{"compound": "Au₃Ti₂", "space_group": "No. 12", "method": "EAM (force field)", "remark": "without LO-TO splitting", "highest phonon wavenumber at q = 0 (without LO–TO splitting) [cm-1]": 224}
{"compound": "BeCd₂SeTe₂", "space_group": "No. 156", "method": "PET-OMAD-S (machine-learned potential)", "elastic constant C44 [GPa]": 14.96, "Voigt-Reuss-Hill Poisson ratio ν_VRH": 0.368, "longitudinal wave velocity of the polycrystalline aggregate [km s⁻¹]": 3.373, "vt (polycrystal) [km s⁻¹]": 1.539, "Debye temperature (elastic) [K]": 169.7}
{"compound": "GaLu₂N₅Y₂", "space_group": "No. 166", "system": "on the lattice of Lu2In2GaN5", "method": "PBE0", "theoretical VBM–CBM gap [eV]": 1.89}
{"compound": "CaF₆VZn", "space_group": "No. 149", "system": "on the lattice of SrVZnF6", "method": "r2SCAN meta-GGA", "magnetization M [μ_B/atom]": 0.33}
{"compound": "ordered Mo₀.₅W₁.₅Ta", "space_group": "No. 10", "method": "MACE-MPA-0 (machine-learned potential)", "remark": "without LO-TO splitting", "highest phonon wavenumber at q = 0 (without LO–TO splitting) [cm-1]": 219}
{"compound": "AlCaNO", "space_group": "No. 26", "method": "AM05", "mean high-frequency relative permittivity": 4.246, "long-wavelength refractive index n∞ averaged over polarisation directions": 2.061}
{"compound": "Rn", "space_group": "No. 194", "system": "at 3 GPa", "method": "HSE06+D3", "volume [Å³ per atom]": 49.2}
{"compound": "Sr2TiAlO6", "space_group": "Fm-3m", "method": "MACE-MPA-0 (machine-learned potential)", "remark": "without LO-TO splitting", "highest phonon wavenumber at q = 0 (without LO–TO splitting) [cm-1]": 700}
{"compound": "SbSe₃Sn", "space_group": "No. 148", "method": "mTASK", "remark": "doubtful: the gap is so narrow that the bands may be inverted", "mh* (harmonic average over directions) [m₀]": 0.181}
{"compound": "GePt₃Ru₃Si₂", "space_group": "No. 189", "method": "PET-OMAD-S (machine-learned potential)", "bulk modulus [GPa]": 241}
{"compound": "CaInMgSc", "space_group": "No. 216", "method": "PET-OMAD-S (machine-learned potential)", "remark": "without LO-TO splitting", "highest phonon wavenumber at q = 0 (without LO–TO splitting) [cm-1]": 225}
{"compound": "AgCd", "space_group": "No. 129", "experiment": "AgCd (Pm-3m): volume 18.46 Å³/atom (diffraction)", "method": "r2SCAN meta-GGA", "volume [Å³ per atom]": 19.0}